formula & space group & theory & formation energy [eV/atom] & experiment \\
\hline
rhombohedral LiNbO3 & No. 161 & r2SCAN+D4 & -2.8 & formation enthalpy -1365.2 kJ/mol (hexagonal, 298 K) \\
double perovskite La2MgTiO6 & - & DFT-r2SCAN & -3.6 & - \\
tetragonal CsAuCl3 perovskite & I4/mmm & r2SCAN+rVV10, corrected for spin-orbit coupling & -1.3 & - \\
half-Heusler MnIrSn & - & r2SCAN+rVV10, corrected for spin-orbit coupling & -0.3 & - \\
full-Heusler Ru2VGe & - & BEEF-vdW & -0.3 & - \\
C15 NdPt2 & - & BEEF-vdW, with its ensemble's spread & -1.0 & formation enthalpy -293.8 kJ/mol (powder, direct synthesis calorimetry) \\
spinel FeCr2S4 & Fd-3m & DFT (LDA) & -0.6 & formation enthalpy -566.8 kJ/mol (daubreelite, 298.15 K) \\
B2 TiOs & No. 221 & revPBE & -0.7 & - \\